DFT results

AlCu [P63/mmc]
functional: PET-MAD-S 1.6 (machine-learned potential)
K0: 107 GPa

BiCaNSr2 [P4/mmm]
functional: PBEsol
K0: 51 GPa

rock-salt AsSc [Fm-3m]
functional: LDA
K0: 100 GPa

antifluorite Li2S [Fm-3m]
functional: PBEsol
K0: 43 GPa
experimental value: bulk modulus = 41 GPa

vacancy-ordered double perovskite Cl6Cs2Sn
functional: PBEsol
K0: 11 GPa

breithauptite (NiSb)
functional: PBEsol
K0: 129 GPa

AlGa2NP2 [I-4m2]
functional: LDA
K0: 115 GPa

Nb [Im-3m], at 4 GPa
functional: PET-OMAD-S (machine-learned potential)
K0: 161 GPa
experimental value: Nb (bcc, Im-3m) at ambient pressure: bulk modulus = 169 GPa